First-principles data

SCAN+rVV10 gives Rh₅Mg (Cmmm, #65) (remark: doubtful: it includes the strain energy of another functional's geometry) an energy of formation of -0.14 eV per atom.
SCAN+rVV10 predicts that LaCuZnGe₂ (I4̄m2, #119) has a density of states within about 0.2 eV of the Fermi level of 0.405 states/eV per atom.
GGA-PBEsol predicts that NaRbSe (P4/nmm) (remark: doubtful) has a hole mass (harmonic mean over directions) of 1.406 m_e.
DD-PBE0+SOC gives CaZnOS (P63mc) a calculated band gap of 4.46 eV. Experiment gives it a band gap of 3.7 eV (experimental value quoted from Sambrook et al. 2007).
GFN1-xTB (tight binding) predicts that GeSi7 (P-43m) (+2.4% uniaxial strain along [111], other dimensions held) has an energy relative to the unstrained cell of 5.935 meV/atom and a uniaxial stress, positive in tension of 3.465 GPa.
HSE06 hybrid DFT predicts that AlTiTa (P4/nmm, #129) has a density of states within about 0.2 eV of the Fermi level of 0.739 states/eV per atom.
HSE06 hybrid DFT gives SmOBr (samarium oxide bromide) (P4/nmm, #129) (remark: doubtful: it relaxed to a cell whose proportions differ from the given one's by over 8%) a net moment of 1.67 μB per atom.
MS2 gives MgCuIn (F-43m) an energy of formation of -0.07 eV per atom.